[vdW-DF2] AlMgPd6 (space group P4/mmm, #123): volume per atom = 16.6 Å³/atom
[HSE] stannite-type CZGeSe: volume per atom = 22.1 Å³/atom [lab value: volume = 21.73 Å³/atom (diffraction)]
[PET-MAD-S 1.6 (machine-learned potential)] CGaNbTa (space group Pm, #6): volume per atom = 14.3 Å³/atom
[DFT-LDA] hexagonal close-packed nickel, -3% isotropic strain within the (10-10) plane: volume per atom = 9.8 Å³/atom [lab value: unstrained Ni (Fm-3m): volume = 10.94 Å³/atom (diffraction)]
[r²SCAN] Fe3Ni2 (space group P4/mmm, #123), uniaxial strain ε = -0.8% along [100]: volume per atom = 11.3 Å³/atom
[GGA-PBEsol] Al5Co6Ga (space group Cmmm, #65), -0.5% isotropic strain within the (001) plane: volume per atom = 11.2 Å³/atom
[PET-OMat-S (machine-learned potential)] Au6Sn5 (space group C2/c, #15): volume per atom = 23.4 Å³/atom
[r²SCAN] Ru2V3 (space group C2/m, #12): volume per atom = 13.2 Å³/atom
[HSE06+D3] C6N4 (ethenetetracarbonitrile) (space group P2_1/c, #14), at 2 gigapascals: volume per atom = 13.7 Å³/atom
[OFR2] AlNi2Pd (space group P4/mmm, #123): volume per atom = 12.1 Å³/atom
[r²SCAN+D3(BJ)] Mo2Se8Zr (space group P-3m1, #164): volume per atom = 28.5 Å³/atom
[GGA-PBEsol] Mo3Mn5 (space group P4/mmm): volume per atom = 12.5 Å³/atom
[rSCAN] Al3Pt (space group P6_3/mmc, #194): volume per atom = 15.7 Å³/atom
[GGA-PBEsol] Ga2Te3 (space group Fddd): volume per atom = 26.3 Å³/atom
[DFT-LDA] Cl2Ge2O2Zn (space group C2/m, #12): volume per atom = 16.1 Å³/atom
[r²SCAN] C4GeSnTa4 (space group I-4, #82): volume per atom = 16.1 Å³/atom